{"formula": "ScAsSe3", "sg": "P21/m, #11", "xc": "r²SCAN", "atomic volume [Å³ per atom]": 24.9}
{"formula": "Pt4GeSi", "sg": "P4/mmm", "xc": "PET-OMat-S (machine-learned potential)", "atomic volume [Å³ per atom]": 16.4}
{"formula": "Si4C3Ge", "sg": "P-43m, #215", "xc": "MS2", "atomic volume [Å³ per atom]": 12.7}
{"formula": "SrZnO2", "sg": "P3121, #152", "xc": "r2SCAN+D3(BJ)", "atomic volume [Å³ per atom]": 15.0, "measured": "SrZnO2 (Pnma): volume 13.90 Å³/atom (diffraction)"}
{"formula": "ZnCd3Te4", "sg": "Pmm2, #25", "xc": "AM05", "atomic volume [Å³ per atom]": 33.3}
{"formula": "Mo2TaSi3", "sg": "Amm2", "xc": "r2SCAN+SOC", "atomic volume [Å³ per atom]": 14.7}
{"formula": "Tl3AsSe3", "sg": "R3m, #160", "case": "under 1 GPa pressure", "xc": "LDA", "atomic volume [Å³ per atom]": 25.8, "measured": "Tl3AsSe3 (R3m) at ambient pressure: volume 28.50 Å³/atom (diffraction)"}
{"formula": "HfZrSe2Te2", "sg": "C2/m, #12", "xc": "r2SCAN+D3(BJ)", "atomic volume [Å³ per atom]": 28.6}